With r²SCAN, we obtain for CsCr3O8 [P-3m1] an enthalpy of formation of -2.1 eV atom⁻¹.
With r²SCAN+rVV10, we obtain for La2CuInSe3S2 [Cmc21] a total magnetic moment per atom of 0.0 μB/atom.
As measured, AlTa3C2 (P63/mmc) has a volume of 13.18 Å³/atom (293 K, diffraction). Calculations on AlTa3C2 [P63/mmc] with r²SCAN yield a volume per atom of 13 Å3/atom.
Calculations on Ruddlesden-Popper Mn2K3F7 with r²SCAN with spin-orbit coupling in second variation yield an orbital magnetic moment of the most magnetic atom (r2SCAN) of 0.000 Bohr magnetons.
Calculations on Ca2BeP2 [Ibam] with GGA-PBE yield a volume per atom of 20 Å3/atom.
With PBE0, we obtain for RbBiF6 (rubidium hexafluorobismuthate) [Fm-3m] a calculated min. direct gap of 6.71 eV and a crystallographic density D_x of 3.04 g/cm³.
Calculations on VMn2B3 [C2/c] with r²SCAN yield a largest atom-resolved magnetic moment of 2.32 Bohr magnetons, a μ_0M of 0.97 T, an absolute DOS spin polarization at E_F of 39 % and a min(E_non-FM) − E_FM of 12 meV per magnetic atom.
With r²SCAN+U, we obtain for MnInF3 [Pm-3m] an enthalpy of formation of -2.5 eV atom⁻¹.
With r²SCAN, we obtain for ReVO6 [P1] a total magnetic moment per atom of 0.0 μB/atom.
Experiment gives Bi2Se3 (R-3m) a formation enthalpy of -140.2 kJ/mol, or -0.2906 eV/atom (298 K). Calculations on orthorhombic Bi2Se3 [Pnma] with r²SCAN+rVV10 yield an enthalpy of formation of -0.4 eV atom⁻¹.
Calculations on MnZn3S4 [Pmc21] with r²SCAN yield a total magnetic moment per atom of 0.0 μB/atom.
Calculations on KCs2SbF6 [P4/nmm] with r²SCAN+rVV10 yield an enthalpy of formation of -2.9 eV atom⁻¹.
Calculations on Ra2AcNbO6 [I4/m] with HSE yield an enthalpy of formation of -3.0 eV atom⁻¹.
Calculations on NiFe2P [I-4] with r²SCAN yield a volume per atom of 11 Å3/atom.
Calculations on CrMoO4 [Pnc2] with r²SCAN+U yield a largest atom-resolved magnetic moment of 2.44 Bohr magnetons, a μ_0M of 0.74 T and a min(E_non-FM) − E_FM of 20 meV per magnetic atom.
When KAuO2 (Pmmm) is measured, the volume is 15.75 Å³/atom (diffraction). Calculations on KAuO2 (potassium aurate) [I41/a] with r²SCAN yield a volume per atom of 16 Å3/atom.
Experimentally, Fe0.75Rh0.25 (alloy) has a saturation moment per atom of 2.39 μB (0 K). With r²SCAN, we obtain for RhFe3 [Pm-3m] a largest atom-resolved magnetic moment of 3.15 Bohr magnetons, a μ_0M of 2.24 T, an absolute DOS spin polarization at E_F of 66 % and a min(E_non-FM) − E_FM of 47 meV per magnetic atom.
With r²SCAN, we obtain for CrMgN2 [P63/mmc] a calculated bandgap energy of 0.3 eV.
With r²SCAN, we obtain for CrAlP2 [I-42d] a crystallographic density D_x of 2.88 g/cm³, a formation energy with respect to competing phases of 311 meV/atom, an E_coh of 3.81 eV atom⁻¹ and an electronic DOS g(E_F) of 0.34 per eV per atom.
Calculations on ZrPbSr2O5 [Ima2] with r²SCAN yield a total magnetic moment per atom of 0.0 μB/atom.
Calculations on Mn4AgF12 [Im-3m] with GGA-PBE yield a crystallographic density D_x of 3.74 g/cm³, an E_coh of 4.16 eV atom⁻¹ and an electronic DOS g(E_F) of 0.16 per eV per atom.
With HSE, we obtain for TlRb2AsI6 [Fm-3m] a calculated bandgap energy of 1.1 eV.
When Sb4O6 (senarmontite, cubic, Fd-3m) is measured, the formation enthalpy is -336.8 kcal/mol, or -1.461 eV/atom. Calculations on Sb2O3 [Pnma] with GGA-PBE yield an enthalpy of formation of -1.1 eV atom⁻¹.
Calculations on ZnCa2Ge2O7 [P-421m] with r²SCAN yield a calculated bandgap energy of 3.7 eV.